formula; space group; functional; volume after relaxation with a machine-learning interatomic potential instead of DFT [Å3/atom]; formation energy from a machine-learning potential on its own relaxed structure without DFT relaxation [eV per atom]; ΔE_MLIP vs. competing phases (MLIP-relaxed, not DFT-relaxed) [meV per atom]; lab value
Ga2Ti5O3; P3m1, trigonal; a learned potential, on a structure that the potential relaxed and DFT didn't; 13.16; -1.647; 227; -
BaZnAs4; Fdd2, orthorhombic; a learned potential, on a structure that the potential relaxed and DFT didn't; 24.34; -0.532; 69; -
La2Hf3Nb2N7; R3m, rhombohedral; a learned potential, on a structure that the potential relaxed and DFT didn't; 12.65; -1.563; 68; -
Sr3Cu2F12; Ia-3d, cubic; a learned potential, on a structure that the potential relaxed and DFT didn't; 14.75; -2.884; 31; -
K2Si4O9; P-1, triclinic; a learned potential, on a structure that the potential relaxed and DFT didn't; 16.68; -2.982; 29; "K2Si4O9 (P63/m): volume = 12.00 Å³/atom (diffraction); K2Si4O9 (phase not stated): formation enthalpy = -4315.8 kJ/mol (298 K)"
LiSr2YS4; Pnma, orthorhombic; a learned potential, on a structure that the potential relaxed and DFT didn't; 24.83; -2.267; 57; -
Ba3B12Bi2; I4/mmm, tetragonal; a learned potential, on a structure that the potential relaxed and DFT didn't; 15.19; -0.404; 138; -
SrCa2O4; I4/mmm, tetragonal; a learned potential, on a structure that the potential relaxed and DFT didn't; 13.99; -2.763; 70; -
Cs3K3Li2Si8; P213, cubic; a learned potential, on a structure that the potential relaxed and DFT didn't; 31.75; -0.092; 49; -
Ti2MoN3; I4/mmm, tetragonal; a learned potential, on a structure that the potential relaxed and DFT didn't; 9.57; -1.244; 103; -
Li7RhO16; C2/m, monoclinic; a learned potential, on a structure that the potential relaxed and DFT didn't; 8.93; -0.959; 138; -
BeHfN2; P3m1, trigonal; a learned potential, on a structure that the potential relaxed and DFT didn't; 10.38; -1.391; 163; -
MoGa2Al2; Pn-3m; a learned potential, on a structure that the potential relaxed and DFT didn't; 19.95; -0.119; 127; -
Ru3PbSi2; I4/mmm, tetragonal; a learned potential, on a structure that the potential relaxed and DFT didn't; 15.20; -0.209; 228; -
Cs4Sc10O17; P2/m, monoclinic; a learned potential, on a structure that the potential relaxed and DFT didn't; 16.11; -3.394; 84; -
Cd5Mn2O8; Immm; a learned potential, on a structure that the potential relaxed and DFT didn't; 12.69; -1.506; 63; -
Sr5Ir6Zn6; I4/mmm, tetragonal; a learned potential, on a structure that the potential relaxed and DFT didn't; 21.71; -0.176; 106; -
Mg2Pt6Si; P-62m; a learned potential, on a structure that the potential relaxed and DFT didn't; 14.64; -0.543; 147; -
HfTaPt2Ga2; P-4m2, tetragonal; a learned potential, on a structure that the potential relaxed and DFT didn't; 18.62; -0.731; 93; -
Hf5Se4; I4/m, tetragonal; a learned potential, on a structure that the potential relaxed and DFT didn't; 20.82; -1.116; 172; -
Na3Pt4Ga7; Immm; a learned potential, on a structure that the potential relaxed and DFT didn't; 18.07; -0.466; 51; -
La3Al3V2O12; Ia-3d, cubic; a learned potential, on a structure that the potential relaxed and DFT didn't; 12.27; -3.414; 46; -
Zr6Pd7Al16; Fm-3m, cubic; a learned potential, on a structure that the potential relaxed and DFT didn't; 16.53; -0.669; 121; -
HfSnN2; R3m; a learned potential, on a structure that the potential relaxed and DFT didn't; 15.02; -0.732; 318; -